Computed values

We ran r2SCAN+rVV10 on LiGeTe2 in P-1 and found that its G-modulus is 14 GPa and its E-modulus is 34 GPa.

We ran r2SCAN meta-GGA on HfTiReAu in P4/nmm, no. 129 and found that its G-modulus is 51 GPa and its E-modulus is 140 GPa.

We ran r2SCAN meta-GGA on C14 TaFe2 and found that its G-modulus is 103 GPa and its E-modulus is 263 GPa. Experiment gives TaFe2 (P63/mmc) a Young's modulus of 282 GPa (nanoindentation).

We ran r2SCAN meta-GGA on Mn5GeB2 in I4/mcm and found that its G-modulus is 111 GPa and its E-modulus is 257 GPa.

We ran r2SCAN+rVV10 on RbOCN in Pbcm, no. 57 and found that its G-modulus is 12 GPa and its E-modulus is 31 GPa.

When BeAlAsTe in Pmn21 is calculated with r2SCAN+rVV10, the G-modulus is 44 GPa and the E-modulus is 108 GPa.

We ran r2SCAN meta-GGA on WNiP in P-62m, no. 189 and found that its G-modulus is 92 GPa and its E-modulus is 249 GPa.

We ran r2SCAN+rVV10 on Cd9Br16 in R-3, no. 148 and found that its G-modulus is 9 GPa and its E-modulus is 25 GPa.

When NbV2Si in P4_2/mmc, no. 131 is calculated with r2SCAN meta-GGA, the G-modulus is 87 GPa and the E-modulus is 228 GPa.

When YBeVO4 in P2_1/m, no. 11 is calculated with r2SCAN meta-GGA, the G-modulus is 77 GPa and the E-modulus is 201 GPa.

We ran r2SCAN meta-GGA on ScIrZnGa in F-43m, no. 216 and found that its G-modulus is 43.4 GPa and its E-modulus is 119 GPa.

We ran r2SCAN meta-GGA on VFe2Ir in P4/mmm, no. 123 and found that its G-modulus is 71 GPa and its E-modulus is 190 GPa.

We ran r2SCAN meta-GGA on RhSF in P6_3mc, no. 186 and found that its G-modulus is 22 GPa and its E-modulus is 56 GPa.

When Ta2Os3IrAl2 in Pn-3m is calculated with r2SCAN meta-GGA, the G-modulus is 103 GPa and the E-modulus is 275 GPa.

When CdTh5Se4 in I4/m, no. 87 is calculated with r2SCAN+rVV10, the G-modulus is 29 GPa and the E-modulus is 80 GPa.

When Mo3CrRh11Pt in Amm2, no. 38 is calculated with r2SCAN meta-GGA, the G-modulus is 127 GPa and the E-modulus is 330 GPa.

When Ti4O in Cmce is calculated with r2SCAN meta-GGA, the G-modulus is 61.7 GPa and the E-modulus is 163 GPa.

When corrugated-layer LiFeO2 is calculated with r2SCAN+U, the G-modulus is 85 GPa and the E-modulus is 210 GPa.

When Mg3Co2Ru in P-3m1, no. 164 is calculated with r2SCAN meta-GGA, the G-modulus is 48 GPa and the E-modulus is 121 GPa.

We ran r2SCAN+rVV10 on In4BiAs3 in I-42m, no. 121 and found that its G-modulus is 25 GPa and its E-modulus is 64 GPa.

We ran r2SCAN meta-GGA on Mn2Pt in Cmmm, no. 65 and found that its G-modulus is 75 GPa and its E-modulus is 192 GPa.

When rock-salt LaAs in Fm-3m is calculated with r2SCAN+rVV10, the G-modulus is 45 GPa and the E-modulus is 112 GPa.

When Rb2CrS2 in Immm, no. 71 is calculated with r2SCAN+rVV10, the G-modulus is 19 GPa and the E-modulus is 47 GPa.

When Mg2Ga2S5 in P-3m1 is calculated with r2SCAN+rVV10, the G-modulus is 27 GPa and the E-modulus is 68 GPa.